Mg2Si (Fm-3m) / r2SCAN0 / ε(0) 18.4 [experimental value: static permittivity 20]
orthorhombic Na2Ga2GeS6 (Fdd2, no. 43) / PBEsol / a-axis lattice constant 12.529 Å / cell length b 22.442 Å / c 7.313 Å [experimental value: a = 12.405, b = 22.73, c = 7.274 Å (single crystal, 293 K, single-crystal X-ray diffraction, on the paper's own axes)]
TiMn2 (P63/mmc) / BEEF-vdW / atomic volume 12.7 A^3/atom [experimental value: volume 13.38 Å³/atom (diffraction)]
orthorhombic Ni2Si / r2SCAN+D3 / bulk modulus 226 GPa [experimental value: bulk modulus 147 GPa (Pbnm, third-order Birch-Murnaghan fit to 75 GPa, X-ray diffraction)]
gaspéite (NiCO3) / rVV10 / a-axis lattice constant 4.650 Å / c 14.768 Å [experimental value: a = 4.598, c = 14.723 Å (calcite type, 299 K, X-ray diffraction)]
KGaSnSe4 (I222) / r2SCAN / computed direct gap E_g^dir 2.08 eV [experimental value: KGaSnSe4 (γ, cubic, Pa-3): band gap 2.1 eV]
orthorhombic Th2Se5 (Pbcn, no. 60) / r2SCAN / E_coh 5.28 eV/atom
K2PdSe10 (Pbam) / LAK / a-axis lattice constant 8.622 Å / cell length b 17.003 Å / c 11.195 Å
hexagonal YbAgGe (P-62m, no. 189) / revPBE / isotropic modulus of rigidity 29.1 GPa / Young's modulus (isotropic average) 75.3 GPa / isotropic Poisson ratio ν 0.292 / elastic stiffness constant C11 90.5 GPa / elastic stiffness constant C12 37.5 GPa / elastic stiffness constant C13 50.7 GPa [experimental value: C11 61.8 GPa (ZrNiAl type, single crystal, 4.2 K, ultrasonic phase comparison)]
Ruddlesden-Popper Sr2TiO4 (I4/mmm) / BEEF-vdW / formation energy from the elements -3.11 eV/atom [experimental value: formation enthalpy -2287.8 kJ/mol (tetragonal, 298 K)]
tetragonal BaMn2As2 (I4/mmm, no. 139) / PBE+U / a-axis lattice constant 4.280 Å / c 13.703 Å [experimental value: a = 4.168, c = 13.468 Å (tetragonal ThCr2Si2-type, 300 K, neutron powder diffraction)]
tetragonal YB4 (P4/mbm, no. 127) / r2SCANh / atomic volume 10.1 A^3/atom [experimental value: volume 10.16 Å³/atom (diffraction)]
C14 HfAl2 / OFR2 / formation energy from the elements -0.48 eV/atom
Er (P63/mmc) / MS2 / bulk modulus 47 GPa [experimental value: bulk modulus 44.4 GPa (hcp, 300 K)]
RbPb2Br5 (I4/mcm) / BLYP / atomic volume 39.3 A^3/atom [experimental value: volume 32.05 Å³/atom (diffraction)]
YNiSb (F-43m) / revPBE / atomic volume 21.9 A^3/atom [experimental value: volume 20.96 Å³/atom (diffraction)]